According to B3LYP, Al1 As1 In1 Sb1 (space group P3m1) has a computed E_g of 0.82 eV. According to RPBE, Cs2S (space group P63/mmc) has an average volume per atom of 44.3 Å³ per atom. Experiment gives Cs2S (Pnma) a volume of 39.93 Å³/atom (diffraction).